First-principles data

Q: What does r²SCAN+rVV10 shifted to the HSE06 gap give for C11H13ClN2O2 (P21)?
A: The refractive index at 589 nm (at 5° from c) is 1.67, the refractive index at 589 nm (along b) is 1.78 and the refractive index at 589 nm (nearly perpendicular to the bc plane) is 1.93.

Task: estimate the r²SCAN+rVV10 shifted to the HSE06 gap result for K3 Np1 S4 (P2/c).
Answer: refractive index at 589 nm (at 3° from c) 1.42, refractive index at 589 nm (nearly perpendicular to the bc plane) 2.65 and refractive index at 589 nm (along b) 3.07

Q: What does r²SCAN+U shifted to the HSE06 gap give for Ag2 Mn1 O8 Sr1 V2 (C2/c)?
A: The refractive index at 589 nm (along b) is 2.21, the refractive index at 589 nm (at 9° from a) is 2.21 and the refractive index at 589 nm (nearly perpendicular to the ab plane) is 2.28.

Q: What does r²SCAN+U shifted to the HSE06 gap give for Cr1 O4 V1 Zn1 (Imma)?
A: The refractive index at 589 nm (along a) is 2.14, the refractive index at 589 nm (along b) is 2.33 and the refractive index at 589 nm (along c) is 2.11.

Q: What does r²SCAN shifted to the HSE06 gap give for O6 Ru2 Zn1 (P42/mnm)?
A: The refractive index at 589 nm (across c) is 3.84 and the refractive index at 589 nm (along c) is 5.74.

Task: estimate the r²SCAN shifted to the HSE06 gap result for zinc tantalate (ZnTa2O6) (C2/m).
Answer: refractive index at 589 nm (along b) 2.00, refractive index at 589 nm (at 11° from c) 2.00 and refractive index at 589 nm (at 35° from a) 2.18

Q: What does r²SCAN+rVV10 shifted to the HSE06 gap give for (NH4)3Zr2(SO4)F9·2H2O (C2/m)?
A: The refractive index at 589 nm (nearly perpendicular to the ab plane) is 1.54, the refractive index at 589 nm (at 5° from a) is 1.55 and the refractive index at 589 nm (along b) is 1.57.

Task: estimate the r²SCAN shifted to the HSE06 gap result for Bi2 Cl1 O4 Pr1 (P4/mmm).
Answer: refractive index at 589 nm (across c) 2.36 and refractive index at 589 nm (along c) 2.25

Experimentally, NaLiSO4 (P31c) has a refractive index of 1.49 (trigonal 3m, in the basal plane) and a refractive index of 1.495 (powder, at 589 nm, along c, grain immersion in white light).
Task: estimate the r²SCAN shifted to the HSE06 gap result for beta-NaLiSO4 (P31c).
Answer: refractive index at 589 nm (across c) 1.53 and refractive index at 589 nm (along c) 1.54

Q: What does r²SCAN shifted to the HSE06 gap with spin–orbit coupling give for As1 Bi1 Ca1 Cd1 Sr1 (Cmc21)?
A: The refractive index at 589 nm (along a) is 3.98, the refractive index at 589 nm (along b) is 4.18 and the refractive index at 589 nm (along c) is 3.95.

Task: estimate the r²SCAN+U shifted to the HSE06 gap result for Cl2 F6 K3 W1 (P-3m1).
Answer: refractive index at 589 nm (across c) 1.60 and refractive index at 589 nm (along c) 1.59

Task: estimate the r²SCAN+rVV10 shifted to the HSE06 gap result for As1 I1 Se1 (P21/c).
Answer: refractive index at 589 nm (at 5° from a) 3.01, refractive index at 589 nm (nearly perpendicular to the ab plane) 3.80 and refractive index at 589 nm (along b) 4.13

Q: What does r²SCAN+U+rVV10 shifted to the HSE06 gap give for Br8 Fe3 (C2/m)?
A: The refractive index at 589 nm (along b) is 2.05, the refractive index at 589 nm (at 3° from c) is 2.25 and the refractive index at 589 nm (nearly perpendicular to the bc plane) is 2.33.

Task: estimate the r²SCAN+rVV10 shifted to the HSE06 gap result for CsSnI2Br perovskite (P4/mmm).
Answer: refractive index at 589 nm (across c) 2.79 and refractive index at 589 nm (along c) 2.74

Q: What does r²SCAN+rVV10 shifted to the HSE06 gap give for In2 Li2 Se1 Te3 (C2)?
A: The refractive index at 589 nm (along b) is 2.80, the refractive index at 589 nm (at 40° from c) is 2.81 and the refractive index at 589 nm (at 14° from a) is 2.87.

Q: What does r²SCAN+rVV10 shifted to the HSE06 gap give for H2 I1 K1 S1 (Pmma)?
A: The refractive index at 589 nm (along a) is 1.64, the refractive index at 589 nm (along b) is 1.72 and the refractive index at 589 nm (along c) is 1.75.